First-principles data

| Formula | Symmetry | Case | Theory | Remark | Cell volume per atom [Å³ per atom] | expt. |
|---|---|---|---|---|---|---|
| AgAlTe2 | I-42d | -0.8% biaxial strain in the (110) plane | DFT (r2SCAN) | - | 30.5 | unstrained AgAlTe2 (I-42d): volume = 29.31 Å³/atom (diffraction) |
| Ge1 O4 Pb1 Sr2 | Pmm2, No. 25 | - | MACE-MPA-0 (machine-learned potential) | doubtful: it relaxed to a cell whose proportions differ from the given one's by over 8% | 22.2 | - |